Computed values

compound	space group	theory	result	experiment
tetragonal Sr2Ag2NiO2Se2	I4/mmm	HSE06 hybrid DFT	calculated smallest valence-to-conduction band separation at the same k-point 1.76 eV; calculated band gap including spin-orbit coupling 1.76 eV	-
orthorhombic MnV2O5	Cmcm	HSE06 hybrid DFT	calculated smallest valence-to-conduction band separation at the same k-point 3.52 eV	-
trigonal MgHgSeS	P3m1	HSE06 hybrid DFT	calculated smallest valence-to-conduction band separation at the same k-point 1.28 eV; calculated band gap including spin-orbit coupling 1.16 eV	-
tetragonal MgCd2Zn2S5	I-4m2	HSE06 hybrid DFT	calculated smallest valence-to-conduction band separation at the same k-point 2.76 eV	-
cubic Sr2AuBi	Fm-3m	HSE06 hybrid DFT	calculated smallest valence-to-conduction band separation at the same k-point 0.65 eV; calculated band gap including spin-orbit coupling 0.39 eV	-
Cu3TaSe3S	R3m	r2SCAN meta-GGA	calculated smallest valence-to-conduction band separation at the same k-point 2.29 eV	-
tetragonal Tl2MgSiSe4	I-42m	HSE06 hybrid DFT	calculated smallest valence-to-conduction band separation at the same k-point 1.14 eV	-
ZrGeTe3	Pnma	HSE06 hybrid DFT	calculated smallest valence-to-conduction band separation at the same k-point 0.45 eV; calculated band gap including spin-orbit coupling 0.30 eV	-
monoclinic SrP2	P2_1/c	HSE06 hybrid DFT	calculated smallest valence-to-conduction band separation at the same k-point 1.72 eV; calculated band gap including spin-orbit coupling 1.44 eV; crystal density 3.39 g/cm3; energy above the lowest-energy combination of other phases 1 meV/atom	smallest direct gap = 1.5 eV (UV-vis spectroscopy), band gap = 1.3 eV (UV-vis spectroscopy)
trigonal Mg2SeS	P3m1	HSE06 hybrid DFT	calculated smallest valence-to-conduction band separation at the same k-point 3.90 eV; calculated band gap including spin-orbit coupling 3.77 eV	-
orthorhombic calcium bismuth tantalate	-	HSE06 hybrid DFT	calculated smallest valence-to-conduction band separation at the same k-point 4.32 eV	-
alpha-magnesium silver antimonide	-	HSE06 hybrid DFT	calculated smallest valence-to-conduction band separation at the same k-point 0.78 eV; calculated band gap including spin-orbit coupling 0.31 eV	band gap = 0.16 eV (estimate from experiment)
monoclinic Ba2Mg(PO4)2	P2_1/c	HSE06 hybrid DFT	calculated smallest valence-to-conduction band separation at the same k-point 6.52 eV	-
tetragonal CuPN2	I-42d	HSE06 hybrid DFT	calculated smallest valence-to-conduction band separation at the same k-point 3.64 eV	-
ZnIn2GeN4	I-42m	HSE06 hybrid DFT	calculated smallest valence-to-conduction band separation at the same k-point 1.54 eV; calculated band gap including spin-orbit coupling 1.53 eV	-
Al2GeSe	I-42d	HSE06 hybrid DFT	calculated smallest valence-to-conduction band separation at the same k-point 1.99 eV; calculated band gap including spin-orbit coupling 1.79 eV	-
trigonal CdZn4Te5	P3m1	HSE06 hybrid DFT	calculated smallest valence-to-conduction band separation at the same k-point 1.81 eV; calculated band gap including spin-orbit coupling 1.50 eV	-
In2SeS	R3m	HSE06 hybrid DFT	calculated smallest valence-to-conduction band separation at the same k-point 1.27 eV; calculated band gap including spin-orbit coupling 1.26 eV	-
hexagonal La3CuSiSe7	P6_3	HSE06 hybrid DFT	calculated smallest valence-to-conduction band separation at the same k-point 2.51 eV; calculated band gap including spin-orbit coupling 2.18 eV	-
zircon-type yttrium arsenate	I4_1/amd	HSE06 hybrid DFT	calculated smallest valence-to-conduction band separation at the same k-point 6.19 eV; crystal density 4.82 g/cm3; energy above the lowest-energy combination of other phases -177 meV/atom	density = 4.85 g/cm³ (chernovite (zircon type))
tetragonal silver aluminum telluride (AgAlTe2)	I-42d	HSE06+D3	calculated smallest valence-to-conduction band separation at the same k-point 2.31 eV; calculated band gap including spin-orbit coupling 2.11 eV; crystal density 5.54 g/cm3; energy above the lowest-energy combination of other phases -28 meV/atom	band gap = 2.27 eV (300 K, room-temperature measurement quoted from Tell et al.), band gap = 2.3 eV
orthorhombic MgFeGaO4	Imma	HSE06 hybrid DFT	calculated smallest valence-to-conduction band separation at the same k-point 3.65 eV	-
Bi2GeS4	R-3m	HSE06+D3	calculated smallest valence-to-conduction band separation at the same k-point 1.04 eV; calculated band gap including spin-orbit coupling 0.56 eV; crystal density 6.35 g/cm3; energy above the lowest-energy combination of other phases 75 meV/atom	-
monoclinic ScSbSe3	P2_1/m	HSE06 hybrid DFT	calculated smallest valence-to-conduction band separation at the same k-point 1.44 eV; calculated band gap including spin-orbit coupling 1.04 eV	-
Al2CTe	I-42d	r²SCANh	calculated smallest valence-to-conduction band separation at the same k-point 1.55 eV; calculated band gap including spin-orbit coupling 1.43 eV; crystal density 4.33 g/cm3; energy above the lowest-energy combination of other phases 106 meV/atom	-
tetragonal Mg4Te3Se	P-4m2	HSE06 hybrid DFT	calculated smallest valence-to-conduction band separation at the same k-point 3.05 eV; calculated band gap including spin-orbit coupling 2.77 eV	-
tetragonal MgCd2ZnSe4	I-4	HSE06 hybrid DFT	calculated smallest valence-to-conduction band separation at the same k-point 2.16 eV; crystal density 4.89 g/cm3; energy above the lowest-energy combination of other phases 7 meV/atom	-
columbite nickel niobate	-	r²SCAN+U	calculated smallest valence-to-conduction band separation at the same k-point 3.54 eV	band gap = 2.2 eV (columbite-type orthorhombic)
zinc-blende indium phosphide	-	HSE06 hybrid DFT	calculated smallest valence-to-conduction band separation at the same k-point 1.42 eV; calculated band gap including spin-orbit coupling 1.39 eV	band gap = 1.35 eV (300 K), band gap = 1.34 eV (zincblende, 300 K)
Hg2SnSiP4	I-4	HSE06 hybrid DFT	calculated smallest valence-to-conduction band separation at the same k-point 1.25 eV; calculated band gap including spin-orbit coupling 1.23 eV	-
LiBeAs	P4/nmm	HSE06 hybrid DFT	calculated smallest valence-to-conduction band separation at the same k-point 1.92 eV; calculated band gap including spin-orbit coupling 1.49 eV	-
monoclinic Ba2ZnV2O8	P2_1/c	HSE06 hybrid DFT	calculated smallest valence-to-conduction band separation at the same k-point 5.17 eV	-